First-principles data

ordered Cd$_{0.5}$Zn$_{0.5}$S [No. 115], at 0.5 GPa by DFT (PBEsol) -> lattice constant a 3.922 Å, lattice constant c 5.645 Å, density 4.625 g/cm³, mean distance to the nearest neighbour 2.377 Å, shortest distance from S to its first shell of neighbours 2.334 Å, longest distance from S to its first shell of neighbours 2.505 Å
AlB$_{2}$P$_{2}$As [No. 119], +1% uniaxial strain along [001] by GW (G₀W₀@PBE) -> computed band gap 1.1 eV
NbSiAs [No. 129], +1% biaxial strain in the (001) plane by MACE-MPA-0 (machine-learned potential) -> volume 17 Å³ per atom [expt.: unstrained NbSiAs (P4/nmm): volume = 16.04 Å³/atom (diffraction)]
MgGeN$_{2}$ [No. 122] by GLLB-SC -> hole mass (harmonic mean over directions) 0.648 m_e
Sr6SnPbO2 [Fm-3m] by DFT (PBEsol) -> transverse speed of sound in a polycrystal 2.646 km/s, elastic Debye temperature 290.4 K
L12 Ga$_{3}$Sc [No. 221] by DFT (PBEsol) -> density of states within about 0.2 eV of the Fermi level 0.411 states/eV per atom, Drude plasma energy (mean over directions) 7.018 eV, resistivity times mean free path, ρλ (mean over directions) 8.806 10⁻¹⁶ Ω m²
wurtzite ZnS, +1.5% biaxial strain in the (0001) plane, other dimensions held by DFT (PBEsol) -> energy relative to the unstrained cell 4.124 meV/atom, mean in-plane stress, positive in tension 2.634 GPa
fluorite-type F$_{2}$Pb by DFT (PBEsol) -> bulk modulus 77 GPa [expt.: bulk modulus = 61.07 GPa (fluorite, single crystal, 300 K, adiabatic, ultrasonic pulse)]